Q: What does an optimally tuned hybrid with spin-orbit coupling give for double perovskite NaBa₂IO₆?
A: The calculated VBM–CBM gap is 5.49 eV.

Q: What does r2SCAN give for La2PtSi2 in C2/m?
A: The calculated VBM–CBM gap is 0.00 eV.

Task: estimate the DD-r2SCANH with spin-orbit coupling result for Sr₂InNbO₆ in P2₁/c, no. 14.
Answer: calculated VBM–CBM gap 6.30 eV

Task: estimate the r2SCAN+U+rVV10 result for VO in Cmcm.
Answer: calculated VBM–CBM gap 2.46 eV

Task: estimate the HSE06 result for K₂BaO₂ in P3̄m1, no. 164.
Answer: calculated VBM–CBM gap 3.76 eV

Q: What does HSE06 give for LaYSc₂O₆ in Pmc2₁, no. 26?
A: The calculated VBM–CBM gap is 6.05 eV.

Q: What does DD-RSH-CAM with spin-orbit coupling give for K₂AgBi in Cmcm, no. 63?
A: The calculated VBM–CBM gap is 1.30 eV.

Task: estimate the HSE06 result for CsCuTe₄ in Pnnm, no. 58.
Answer: calculated VBM–CBM gap 0.00 eV

Q: What does HSE06 give for chalcopyrite CuBSe₂?
A: The calculated VBM–CBM gap is 2.40 eV.

Q: What does an optimally tuned hybrid with spin-orbit coupling give for defect chalcopyrite HgGa2S4 in I-4?
A: The calculated VBM–CBM gap is 3.02 eV.
Experimentally, HgGa2S4 (I-4) has a band gap of 2.84 eV.

Q: What does HSEsol give for CsTlSnBr6 in P42/mmc?
A: The calculated VBM–CBM gap is 2.31 eV.

Q: What does optB86b-vdW give for ZrS₂ in P4₂/nmc, no. 137?
A: The calculated VBM–CBM gap is 1.63 eV.
In experiments on ZrS2 (P-3m1), the band gap is 1.82 eV.

Q: What does r2SCAN give for Ca₂VReO₆ in P2₁/c, no. 14?
A: The calculated VBM–CBM gap is 0.00 eV.

Q: What does HSE06 with spin-orbit coupling give for Cs₂NaLaAs₂ in Ibam, no. 72?
A: The calculated VBM–CBM gap is 1.74 eV.

Q: What does HSE06 give for Li₄BaTe₃ in P4/mmm, no. 123?
A: The calculated VBM–CBM gap is 2.20 eV.

Task: estimate the HSE06 result for Cs₂ZrCl₄F₂ in C2/m, no. 12.
Answer: calculated VBM–CBM gap 5.11 eV

Task: estimate the HSE06 result for BeThF₆ in I4̄, no. 82.
Answer: calculated VBM–CBM gap 9.04 eV

Q: What does HSE06 give for Cu2ZnTiSe4 in I-42m?
A: The calculated VBM–CBM gap is 1.39 eV.

Task: estimate the HSEsol result for KAu₅S₄ in I4/m, no. 87.
Answer: calculated VBM–CBM gap 1.81 eV

Task: estimate the PBE result for CsMgP in P63/mmc.
Answer: calculated VBM–CBM gap 0.87 eV

Task: estimate the PBE result for V₂W₃SiC₄ in P6̄m2, no. 187.
Answer: calculated VBM–CBM gap 0.00 eV

Task: estimate the PBE result for LiF in Pm3̄n, no. 223 (no spin).
Answer: calculated VBM–CBM gap 6.67 eV
In the lab, LiF (Fm-3m) shows a band gap of 14.4 eV.

Q: What does r2SCAN+rVV10 give for Cs₃Sc₃Mo₂S₁₀ in C2/m, no. 12?
A: The calculated VBM–CBM gap is 0.00 eV.

Task: estimate the DD-r2SCANH with spin-orbit coupling result for BaAuTeF in Cmme, no. 67.
Answer: calculated VBM–CBM gap 2.57 eV

Q: What does HSE06 give for LiBaBi in Pnma, no. 62?
A: The calculated VBM–CBM gap is 0.91 eV.

Task: estimate the r2SCAN result for Li₄ZnF₆ in R3, no. 146.
Answer: calculated VBM–CBM gap 6.75 eV

Task: estimate the r2SCAN+rVV10 result for LiBeN in P2₁/c, no. 14.
Answer: calculated VBM–CBM gap 3.19 eV

Task: estimate the r2SCAN+D4 result for As₈S₁₄ in P1̄, no. 2.
Answer: calculated VBM–CBM gap 1.39 eV

Q: What does HSE06 give for Ca₂TeSe in R3̄m, no. 166?
A: The calculated VBM–CBM gap is 2.35 eV.

Q: What does HSE06 give for Zr2IBr3 in Pmn21?
A: The calculated VBM–CBM gap is 0.81 eV.

Task: estimate the r2SCANh result for BiHfO₃Br in P4/nmm, no. 129.
Answer: calculated VBM–CBM gap 3.79 eV

Q: What does HSE06 give for Pb2MoO5 in C2/m?
A: The calculated VBM–CBM gap is 3.78 eV.
When Pb2MoO5 (C2/m) is measured, the band gap is 4.25 eV (single crystal, optical absorption edge).